First-principles data

trigonal MgN₂Zn₂ (space group #164), ε_biax = +2% in the (0001) plane, all other strains zero by sX-LDA → calculated energy gap 1.07 eV
rhombohedral Cd₄MgTe₅ (space group #160) by HSE06 → calculated energy gap 1.75 eV
4H-S₂Sn (space group #186), +3.38% shear deformation between [11̄00] and [0001] by HSE06+D3(BJ) → calculated energy gap 2.16 eV; vs expt.: unstrained S2Sn (4-layer polytype, P63mc): band gap = 2.22 eV (optical absorption)
tetragonal Ag₂HgS₄Sn (space group #121) by HISS → calculated energy gap 1.54 eV; vs expt.: Ag2HgS4Sn (wurtzite-stannite, Pmn21): band gap = 1.32 eV
orthorhombic B₃NP₂ (space group #44) by PBEsol → calculated energy gap 0.56 eV
monoclinic Hf₂Na₂O₅ (space group #12), uniaxial strain ∥ [100]: +1.5% by HSE06 → calculated energy gap 5.05 eV
monoclinic Pd₅Sn (space group #12), under biaxial strain of -1.5% in the (010) plane by HSE12s → calculated energy gap 0.00 eV
tetragonal Cd₂LaPt₂ (space group #139) by r²SCAN+SOC → calculated energy gap 0.00 eV
NaBC (space group P63/mmc), -3% biaxial strain in the (0001) plane by LDA → calculated energy gap 0.43 eV
SrPbBr3Cl (space group Pmm2) by PBEsol → calculated energy gap 2.59 eV
RbK2NaBr4 (space group P2/m), on the lattice of RbK2NaI4 by TM → calculated energy gap 3.83 eV
zincblende HgS by HSE06 → calculated energy gap 0.36 eV; vs expt.: HgS (F-43m): optical gap = 0.54 eV (film, absorption edge from transmission and reflection)
Cu3MoAs2 (space group P-4m2) by PBEsol+DMFT → calculated energy gap 0.00 eV
monoclinic HgLi₂S₃SeSi (space group #8) by GW (G0W0@PBE) → calculated energy gap 2.73 eV
sphalerite (SZn), ε_biax = +1.6% in the (110) plane, all other strains zero by GW (G0W0@r²SCAN) → calculated energy gap 3.39 eV; vs expt.: unstrained SZn (cubic, F-43m): band gap = 3.8 eV (single crystal)
layered perovskite O₄Sr₂Ti, +3.6% shear deformation between [110] and [001] by DD-r²SCANH → calculated energy gap 4.29 eV; vs expt.: unstrained O4Sr2Ti (I4/mmm): band gap = 3.52 eV (powder, 295 K, diffuse reflectance)